Computed values

At the PET-OMat-S (machine-learned potential) level, Ni2CoSi6 (P-3m1) shows a cell volume per atom of 13 A^3/atom.
At the AM05 level, Pb2BaO3 (C2/c) shows a cell volume per atom of 22 A^3/atom.
At the OFR2 level, Cd3InZn (Cm) shows a cell volume per atom of 22 A^3/atom.
According to PET-OMAD-S+D3(BJ) (machine-learned potential), Al2InBN4 (P-42m) (under an applied pressure of 10 GPa) has a cell volume per atom of 10 A^3/atom.
According to SG4, SnSi3 (Cmcm) has a cell volume per atom of 23 A^3/atom.
At the r²SCAN+rVV10 level, ordered ZnSe0.75Te0.25 (Pmm2) shows a cell volume per atom of 24 A^3/atom.
At the MACE-MPA-0 (machine-learned potential) level, ScCaSe2 (P4/mmm) shows a cell volume per atom of 23 A^3/atom.
According to BEEF-vdW, Ga4Co2Fe (I4/mmm) has a cell volume per atom of 13 A^3/atom.
At the PET-OMAD-S (machine-learned potential) level, Hg4Cd2TeS3Se2 (P1) shows a cell volume per atom of 28 A^3/atom.
At the r2SCAN level, Sc3LuS4F4 (I4mm) (+2.25% biaxial strain parallel to (110)) shows a cell volume per atom of 15 A^3/atom.
At the SevenNet-l3i5 (machine-learned potential) level, HfScY (I4mm) shows a cell volume per atom of 26 A^3/atom.
At the LDA level, TiRuSi (Pnma) shows a cell volume per atom of 14 A^3/atom. As measured, TiRuSi (Ima2) has a volume of 14.16 Å³/atom (diffraction).
According to r2SCAN, ordered Sn0.25Si0.5Ge0.25 (Imm2) has a cell volume per atom of 24 A^3/atom.
According to LDA, PbGe8Si3 (P3m1) (under an applied pressure of 4 GPa) has a cell volume per atom of 22 A^3/atom.
According to PBEsol, ZnHgMgSe3 (P3m1) has a cell volume per atom of 26 A^3/atom.
According to r2SCAN, SnAg3 (Pmm2) has a cell volume per atom of 19 A^3/atom. In experiments on SnAg3 (Pmmn), the volume is 18.49 Å³/atom (diffraction).